{"compound": "ZrTaC", "space_group": "R3m", "method": "DFT-LDA", "V/N [Å3/atom]": 14.8}
{"compound": "Ge1 Se1", "space_group": "P3m1", "method": "rVV10", "remark": "doubtful: the gap is so narrow that the bands may be crossed or inverted", "calculated smallest direct gap [eV]": 1.077, "measured": "Ge1 Se1 (Pnma): smallest direct gap 1.15 eV (single crystal, room-temperature absorption)"}